Relaxed structures from a DFT study of Mg on Cd's site in CdTe (F-43m)

They can include metastable forms and reference structures, such as a clean host or a free molecule. Learned potentials proposed many of the starting structures, and made any amorphous part.

A periodic cell (Cd26MgTe27), relaxed in r2SCAN+rVV10 with forces of up to 0.11 eV/Å left:
54
Lattice="9.7754 0 -9.7754 0 9.7754 -9.7754 9.7754 9.7754 0" pbc="T T T"
Te 11.379 11.387 -17.94
Te 14.665 14.656 -17.924
Te 17.927 17.925 -17.927
Cd 9.772 6.53 -16.282
Cd 13.028 9.793 -16.295
Cd 16.295 13.038 -16.292
Te 11.408 8.147 -14.659
Te 8.142 11.396 -14.663
Te 14.667 11.396 -14.663
Te 11.407 14.643 -14.675
Te 17.922 14.654 -14.661
Te 14.663 17.914 -14.663
Cd 9.776 3.258 -13.028
Cd 6.517 6.517 -13.032
Cd 3.269 9.787 -13.03
Cd 9.777 9.785 -13.03
Cd 16.296 9.778 -13.03
Cd 6.52 13.038 -13.028
Cd 13.038 13.035 -13.032
Cd 9.806 16.289 -13.032
Te 11.4 4.886 -11.406
Te 8.141 8.143 -11.409
Te 14.658 8.144 -11.401
Te 4.885 11.407 -11.393
Te 11.403 11.405 -11.402
Te 17.937 11.383 -11.391
Te 8.151 14.664 -11.406
Te 14.654 14.662 -11.403
Te 11.408 17.932 -11.398
Cd 13.021 3.268 -9.765
Cd 3.262 6.538 -9.765
Cd 9.775 6.53 -9.776
Cd 16.293 6.526 -9.772
Cd 6.517 9.783 -9.774
Cd 13.032 9.787 -9.769
Cd 9.777 13.048 -9.771
Cd 16.293 13.036 -9.792
Mg 9.775 19.536 -9.777
Te 8.138 4.887 -8.158
Te 11.405 8.14 -8.144
Te 4.891 8.151 -8.137
Te 8.147 11.4 -8.146
Te 14.665 11.402 -8.149
Te 11.401 14.669 -8.143
Cd 3.256 3.266 -6.52
Cd 9.76 3.263 -6.527
Cd 6.522 6.526 -6.51
Cd 13.037 6.521 -6.518
Cd 9.773 9.777 -6.514
Cd 16.29 9.776 -6.518
Te 4.888 4.881 -4.887
Te 8.156 8.133 -4.878
Te 11.404 11.397 -4.889
Cd 3.263 6.521 -3.258

A periodic cell (Cd26MgTe27, charge +2), relaxed in r2SCAN+rVV10 with forces of up to 0.10 eV/Å left:
54
Lattice="9.7754 0 -9.7754 0 9.7754 -9.7754 9.7754 9.7754 0" pbc="T T T"
Te 10.77 11.596 -18.563
Te 14.568 14.551 -17.913
Te 17.835 17.741 -17.843
Cd 16.272 19.515 -16.274
Te 11.415 14.551 -14.758
Te 11.299 8.161 -14.697
Te 8.114 11.4 -14.706
Te 14.66 17.865 -14.666
Te 14.676 11.457 -14.65
Te 17.911 14.564 -14.581
Cd 13.088 6.676 -13.08
Cd 9.79 16.132 -13.075
Cd 13.051 19.516 -13.057
Cd 6.525 6.516 -13.025
Cd 9.733 9.85 -13.025
Cd 12.984 13.046 -12.981
Te 11.478 17.742 -11.496
Te 11.442 5.12 -11.443
Te 8.111 8.19 -11.439
Te 4.848 11.401 -11.444
Te 11.394 11.389 -11.398
Te 8.125 14.595 -11.425
Te 14.745 14.564 -11.414
Te 14.697 8.162 -11.291
Te 18.527 11.622 -10.786
Cd 9.777 6.685 -9.775
Cd 6.527 9.855 -9.819
Cd 9.775 13.031 -9.776
Cd 6.479 16.135 -9.756
Cd 13.062 16.15 -9.793
Mg 9.753 18.927 -9.797
Cd 13.027 9.858 -9.73
Cd 6.54 3.374 -9.579
Te 4.85 8.164 -8.256
Te 8.155 11.39 -8.156
Te 8.116 5.122 -8.102
Te 11.439 8.193 -8.113
Te 14.7 11.409 -8.109
Te 11.419 14.6 -8.133
Cd 9.598 3.347 -6.556
Cd 6.569 13.046 -6.568
Cd 3.3 3.272 -6.473
Cd 13.024 6.513 -6.527
Cd 6.467 6.679 -6.47
Cd 9.821 9.855 -6.523
Cd 9.763 16.148 -6.484
Cd 3.528 9.479 -6.247
Te 4.889 4.965 -4.889
Te 8.256 8.16 -4.856
Te 11.436 11.411 -4.85
Cd 6.278 9.481 -3.497
Cd 6.476 3.261 -3.306
Cd 0.18 3.364 -3.229
Cd 3.223 3.352 -0.188

A periodic cell (Cd63MgTe64), relaxed in r2SCAN+rVV10:
128
Lattice="-13.0339 0 13.0339 0 13.0339 13.0339 -13.0339 13.0339 0" pbc="T T T"
Cd -6.519 6.517 -0.001
Cd -0.005 3.255 3.248
Cd -9.778 6.522 3.258
Cd -3.263 6.519 3.256
Cd -13.039 9.786 3.26
Cd -6.518 9.78 3.264
Te -4.889 4.886 4.886
Te -8.145 8.145 4.891
Te -11.403 11.411 4.889
Te -14.668 14.662 4.886
Cd -6.517 0 6.515
Cd -9.774 3.259 6.515
Cd -3.261 3.258 6.517
Cd -13.034 6.515 6.518
Cd -6.515 6.516 6.519
Cd 0 6.516 6.516
Cd -9.775 9.777 6.517
Cd -3.255 9.775 6.521
Cd -13.037 13.036 6.517
Cd -6.519 13.036 6.517
Cd -9.78 16.294 6.516
Te -8.146 4.885 8.147
Te -11.406 8.145 8.145
Te -4.886 8.144 8.149
Te -14.669 11.406 8.145
Te -8.145 11.403 8.149
Te -17.926 14.664 8.148
Te -11.409 14.665 8.147
Te -14.664 17.919 8.145
Cd -6.516 3.262 9.78
Cd -9.776 6.517 9.774
Cd -19.552 9.777 9.779
Cd -13.036 9.777 9.772
Cd -6.515 9.775 9.779
Cd -22.807 13.037 9.783
Cd -16.295 13.036 9.776
Cd -9.778 13.034 9.773
Cd -3.253 13.036 9.782
Cd -13.034 16.295 9.779
Cd -6.519 16.291 9.773
Cd -16.287 19.553 9.777
Cd -9.771 19.55 9.779
Te -11.41 4.89 11.403
Te -8.146 8.142 11.405
Te -14.669 8.15 11.402
Te -17.926 11.409 11.407
Te -11.407 11.403 11.402
Te -4.887 11.405 11.409
Te -21.181 14.669 11.412
Te -14.664 14.662 11.406
Te -8.15 14.663 11.403
Te -17.916 17.923 11.407
Te -11.406 17.926 11.409
Te -14.658 21.184 11.403
Cd -9.789 3.258 13.04
Cd -13.039 6.521 13.03
Cd -22.812 9.79 13.036
Cd -16.297 9.778 13.034
Cd -9.777 9.775 13.031
Cd -19.551 13.04 13.039
Cd -13.035 13.033 13.034
Cd -6.519 13.037 13.034
Cd -16.288 16.294 13.037
Cd -9.778 16.293 13.034
Cd -19.55 19.549 13.036
Cd -13.032 19.559 13.037
Cd -16.285 22.815 13.037
Mg -13.035 26.061 13.032
Te -24.468 14.642 14.637
Te -14.642 24.459 14.643
Te -14.669 4.89 14.657
Te -17.929 8.149 14.664
Te -11.407 8.145 14.66
Te -21.18 11.412 14.669
Te -14.664 11.401 14.664
Te -8.148 11.403 14.661
Te -17.918 14.666 14.668
Te -11.406 14.66 14.663
Te -4.887 14.667 14.658
Te -21.184 17.918 14.662
Te -14.658 17.925 14.664
Te -8.151 17.924 14.663
Te -17.916 21.181 14.66
Te -11.405 21.188 14.666
Cd -9.778 6.517 16.291
Cd -13.034 9.774 16.293
Cd -6.517 9.774 16.288
Cd -22.82 13.048 16.285
Cd -16.29 13.034 16.295
Cd -9.776 13.033 16.292
Cd -3.256 13.033 16.283
Cd -19.552 16.294 16.294
Cd -13.034 16.292 16.292
Cd -6.518 16.295 16.288
Cd -16.29 19.552 16.293
Te -14.665 8.143 17.921
Te -17.919 11.405 17.927
Te -11.403 11.401 17.922
Te -21.185 14.664 17.919
Te -14.66 14.663 17.924
Te -8.146 14.663 17.918
Te -24.443 17.918 17.915
Te -17.919 17.92 17.922
Te -11.404 17.921 17.92
Te -21.18 21.177 17.918
Te -14.662 21.182 17.923
Te -17.92 24.44 17.913
Cd -19.552 19.549 19.549
Cd -16.297 22.81 19.55
Cd -13.031 13.033 19.553
Cd -16.291 16.292 19.553
Cd -22.804 22.81 19.55
Te -14.658 11.402 21.184
Te -17.919 14.66 21.183
Te -11.401 14.663 21.181
Te -21.182 17.919 21.178
Te -14.662 17.918 21.184
Te -24.433 21.177 21.179
Te -17.927 21.181 21.179
Te -21.181 24.441 21.186
Cd -13.038 16.284 22.814
Cd -16.295 19.552 22.806
Cd -26.05 22.813 22.813
Te -17.923 17.919 24.435
Te -21.184 21.186 24.444
Te -14.64 14.639 24.46
Te -24.454 24.464 24.459
Cd -16.288 16.289 26.055

A periodic cell (Cd26MgTe27), relaxed in HSE06:
54
Lattice="9.7754 0 -9.7754 0 9.7754 -9.7754 9.7754 9.7754 0" pbc="T T T"
Te 11.365 11.372 -17.955
Te 14.663 14.656 -17.926
Te 17.94 17.939 -17.939
Cd 9.771 6.532 -16.288
Cd 13.022 9.796 -16.3
Cd 16.295 13.039 -16.291
Te 11.406 8.145 -14.663
Te 8.142 11.4 -14.665
Te 14.666 11.395 -14.661
Te 11.402 14.648 -14.672
Te 17.925 14.655 -14.66
Te 14.662 17.919 -14.663
Cd 9.774 3.253 -13.024
Cd 6.517 6.52 -13.033
Cd 13.038 6.522 -13.033
Cd 9.776 9.785 -13.033
Cd 16.303 9.783 -13.025
Cd 13.036 13.037 -13.033
Cd 9.798 16.297 -13.028
Te 11.402 4.883 -11.407
Te 8.143 8.144 -11.406
Te 14.664 8.143 -11.404
Te 4.886 11.407 -11.401
Te 11.402 11.402 -11.401
Te 17.951 11.371 -11.375
Te 8.149 14.665 -11.406
Te 14.659 14.659 -11.401
Te 11.392 17.941 -11.386
Cd 13.019 3.26 -9.765
Cd 3.258 6.536 -9.77
Cd 9.775 6.526 -9.775
Cd 16.299 6.529 -9.771
Cd 6.517 9.785 -9.773
Cd 13.034 9.784 -9.771
Cd 9.777 13.048 -9.771
Cd 16.299 13.032 -9.787
Mg 9.773 19.533 -9.778
Te 8.139 4.884 -8.152
Te 4.889 8.146 -8.138
Te 11.403 8.142 -8.146
Te 8.15 11.399 -8.146
Te 14.664 11.403 -8.146
Te 11.404 14.667 -8.143
Cd 6.519 0.003 -6.521
Cd 3.258 3.267 -6.517
Cd 9.768 3.258 -6.53
Cd 6.521 6.524 -6.509
Cd 13.036 6.521 -6.517
Cd 9.775 9.779 -6.511
Te 4.888 4.881 -4.887
Te 8.152 8.136 -4.879
Te 11.407 11.4 -4.888
Cd 3.262 0.01 -3.253
Cd 6.521 3.267 -3.254

A periodic cell (Cd26MgTe27, charge +2), relaxed in HSE06:
54
Lattice="9.7754 0 -9.7754 0 9.7754 -9.7754 9.7754 9.7754 0" pbc="T T T"
Te 10.754 11.619 -18.58
Te 14.575 14.554 -17.915
Te 17.833 17.735 -17.843
Cd 16.272 19.514 -16.274
Te 11.413 14.555 -14.751
Te 11.306 8.16 -14.69
Te 8.111 11.402 -14.703
Te 14.66 17.863 -14.666
Te 14.677 11.45 -14.649
Te 17.912 14.569 -14.586
Cd 13.08 6.664 -13.073
Cd 9.786 16.134 -13.077
Cd 13.05 19.515 -13.057
Cd 6.526 6.516 -13.024
Cd 9.734 9.85 -13.028
Cd 12.985 13.04 -12.981
Te 11.48 17.737 -11.497
Te 11.433 5.11 -11.433
Te 8.111 8.193 -11.44
Te 4.849 11.403 -11.445
Te 11.393 11.389 -11.396
Te 8.126 14.594 -11.424
Te 14.74 14.569 -11.413
Te 14.69 8.16 -11.298
Te 18.549 11.645 -10.768
Cd 9.777 6.69 -9.775
Cd 6.523 9.853 -9.818
Cd 9.775 13.03 -9.776
Cd 6.476 16.135 -9.762
Cd 13.065 16.152 -9.788
Mg 9.753 18.926 -9.797
Cd 13.03 9.857 -9.73
Cd 6.533 3.376 -9.579
Te 4.857 8.164 -8.249
Te 8.155 11.389 -8.157
Te 8.123 5.112 -8.114
Te 11.44 8.196 -8.112
Te 14.698 11.41 -8.108
Te 11.419 14.6 -8.133
Cd 6.569 13.041 -6.567
Cd 3.3 3.274 -6.472
Cd 9.593 3.351 -6.549
Cd 13.024 6.511 -6.527
Cd 6.474 6.667 -6.476
Cd 9.82 9.855 -6.522
Cd 9.767 16.15 -6.482
Cd 3.532 9.474 -6.243
Te 4.888 4.967 -4.889
Te 8.25 8.159 -4.863
Te 11.438 11.411 -4.852
Cd 6.273 9.474 -3.502
Cd 6.474 3.264 -3.306
Cd 0.185 3.368 -3.237
Cd 3.23 3.356 -0.192

A periodic cell (Cd26MgTe27), relaxed in DD-RSH-CAM:
54
Lattice="9.7754 0 -9.7754 0 9.7754 -9.7754 9.7754 9.7754 0" pbc="T T T"
Te 11.355 11.363 -17.964
Te 14.663 14.656 -17.928
Te 17.95 17.948 -17.949
Cd 9.769 6.535 -16.291
Cd 13.019 9.797 -16.303
Cd 16.295 13.038 -16.291
Te 11.406 8.146 -14.663
Te 8.142 11.401 -14.666
Te 14.666 11.393 -14.661
Te 11.4 14.648 -14.672
Te 17.927 14.655 -14.66
Te 14.662 17.921 -14.663
Cd 9.773 3.25 -13.021
Cd 6.517 6.519 -13.033
Cd 13.038 6.522 -13.033
Cd 9.776 9.785 -13.033
Cd 16.306 9.784 -13.022
Cd 13.036 13.037 -13.033
Cd 9.8 16.299 -13.026
Te 11.402 4.883 -11.407
Te 8.143 8.144 -11.406
Te 14.665 8.143 -11.403
Te 4.885 11.408 -11.401
Te 11.402 11.403 -11.401
Te 17.96 11.362 -11.366
Te 8.15 14.666 -11.406
Te 14.659 14.66 -11.399
Te 11.382 17.951 -11.376
Cd 13.015 3.257 -9.764
Cd 3.255 6.539 -9.771
Cd 9.775 6.525 -9.776
Cd 16.301 6.532 -9.77
Cd 6.516 9.784 -9.773
Cd 13.035 9.784 -9.771
Cd 9.776 13.048 -9.771
Cd 16.301 13.029 -9.789
Mg 9.773 19.533 -9.778
Te 8.138 4.884 -8.152
Te 4.888 8.147 -8.138
Te 11.403 8.142 -8.146
Te 8.151 11.4 -8.146
Te 14.665 11.404 -8.146
Te 11.404 14.669 -8.143
Cd 6.522 0.001 -6.524
Cd 3.257 3.267 -6.518
Cd 9.769 3.255 -6.533
Cd 6.521 6.524 -6.51
Cd 13.036 6.521 -6.517
Cd 9.774 9.778 -6.51
Te 4.888 4.881 -4.887
Te 8.153 8.136 -4.878
Te 11.406 11.4 -4.887
Cd 6.521 3.266 -3.253
Cd 3.259 0.008 -3.25

A periodic cell (Cd26MgTe27, charge +2), relaxed in DD-RSH-CAM:
54
Lattice="9.7754 0 -9.7754 0 9.7754 -9.7754 9.7754 9.7754 0" pbc="T T T"
Te 10.752 11.6 -18.582
Te 14.572 14.551 -17.913
Te 17.838 17.739 -17.848
Cd 16.274 19.512 -16.276
Te 11.415 14.552 -14.754
Te 11.304 8.165 -14.695
Te 8.111 11.402 -14.704
Te 14.66 17.864 -14.666
Te 14.678 11.452 -14.649
Te 17.911 14.567 -14.583
Cd 13.08 6.67 -13.072
Cd 9.787 16.132 -13.079
Cd 13.049 19.513 -13.055
Cd 6.525 6.515 -13.025
Cd 9.734 9.849 -13.028
Cd 12.985 13.04 -12.982
Te 11.475 17.74 -11.492
Te 11.432 5.112 -11.432
Te 8.11 8.193 -11.44
Te 4.848 11.403 -11.445
Te 11.394 11.389 -11.396
Te 8.126 14.595 -11.425
Te 14.743 14.566 -11.414
Te 14.695 8.165 -11.295
Te 18.55 11.626 -10.767
Cd 9.777 6.691 -9.775
Cd 6.523 9.853 -9.819
Cd 9.775 13.03 -9.776
Cd 6.475 16.133 -9.76
Cd 13.066 16.15 -9.79
Mg 9.753 18.917 -9.798
Cd 13.03 9.856 -9.73
Cd 6.538 3.37 -9.581
Te 4.852 8.169 -8.252
Te 8.155 11.389 -8.157
Te 8.124 5.113 -8.114
Te 11.441 8.196 -8.111
Te 14.698 11.411 -8.108
Te 11.419 14.601 -8.133
Cd 9.596 3.345 -6.554
Cd 6.568 13.04 -6.566
Cd 3.301 3.274 -6.471
Cd 13.024 6.511 -6.527
Cd 6.474 6.672 -6.477
Cd 9.82 9.854 -6.521
Cd 9.766 16.148 -6.481
Cd 3.516 9.494 -6.259
Te 4.889 4.971 -4.888
Te 8.253 8.164 -4.858
Te 11.438 11.411 -4.851
Cd 6.291 9.495 -3.484
Cd 6.473 3.264 -3.307
Cd 0.182 3.363 -3.232
Cd 3.225 3.35 -0.189
